First-principles data

MACE-MPA-0 (machine-learned potential) run on La₂SnSe (space group P4/mmm, tetragonal) finished: volume = 32.2 Å^3/atom
r2SCAN meta-GGA run on iron germanide (space group Pm3̄m, cubic) finished: volume = 11.7 Å^3/atom; vs experimental value: FeGe (P213): volume 12.89 Å³/atom (diffraction)
PET-OMAD-S (machine-learned potential) run on ordered Sr₀.₅Ca₀.₅AlSiO₄F (space group C2, monoclinic), -0.75% biaxial strain parallel to (010) finished: volume = 11.0 Å^3/atom
r2SCAN meta-GGA run on CdGeN2 (space group I-4m2) finished: volume = 20.4 Å^3/atom
GGA-PBEsol run on KCuO (space group I4/mmm, tetragonal), -1.5% biaxial strain parallel to (001) finished: volume = 18.8 Å^3/atom; vs experimental value: unstrained KCuO (I4/mmm): volume 19.82 Å³/atom (diffraction)
AM05 run on ordered Sn₀.₂₅Ge₀.₇₅ (space group R3̄m, rhombohedral), +3% strain applied along the [112̄0] axis finished: volume = 26.5 Å^3/atom
GGA-PBEsol run on InGa3As2Sb2 (space group Amm2), at 2 GPa finished: volume = 26.1 Å^3/atom
r2SCAN meta-GGA run on SrAu₄ZnIn (space group I4̄m2, tetragonal) finished: volume = 20.2 Å^3/atom
rSCAN run on zinc-blende ZnO, -1.2% strain applied along the [001] axis finished: volume = 11.8 Å^3/atom; vs experimental value: unstrained ZnO (P63mc): volume 11.90 Å³/atom (298 K, diffraction)
AM05 run on Cs₂AuAs (space group Cmcm, orthorhombic), -1.5% biaxial strain parallel to (001) finished: volume = 36.3 Å^3/atom
GGA-PBEsol run on Cs₃La₃S₃Te₂Se (space group Cm, monoclinic) finished: volume = 35.2 Å^3/atom
rVV10 run on ordered Sn₀.₇₅Ge₀.₂₅S₀.₅Se₁.₅ (space group P3m1, trigonal), -1.2% strain applied along the [11̄00] axis finished: volume = 25.2 Å^3/atom
optB88-vdW run on Hf₃AgGa₂ (space group P4/mmm, tetragonal) finished: volume = 18.8 Å^3/atom
PET-OMat-S (machine-learned potential) run on NaSr₂AcTe₂Se₂ (space group P2/m, monoclinic), +2% strain applied along the [010] axis finished: volume = 34.5 Å^3/atom
r2SCAN meta-GGA run on RbLiHgTe2 (space group Cmme) finished: volume = 35.1 Å^3/atom
WC run on ordered Sc₀.₅In₀.₅N (space group R3̄m, rhombohedral), 10 GPa finished: volume = 11.4 Å^3/atom